First-principles data

According to SCAN, alpha-Sn (Fd-3m) has a volume per atom of 35.2 A^3/atom. In experiments on it, the volume is 34.19 Å³/atom (diffraction).
At the MACE-MPA-0 (machine-learned potential) level, LaMnO3 (R-3c) shows a volume per atom of 12.5 A^3/atom. Experiment gives LaMnO3 (R-3c) a volume of 11.60 Å³/atom (diffraction).
According to PBE+U, double perovskite Lu$_2$CoMnO$_6$ has a maximum local spin moment of 3.230 μ_B.
According to DFT-PBEsol, YAl$_3$N$_4$ (P-43m, #215) (at 4 GPa) has a calculated lowest direct band-gap energy E$_{dir}$ of 3.298 eV.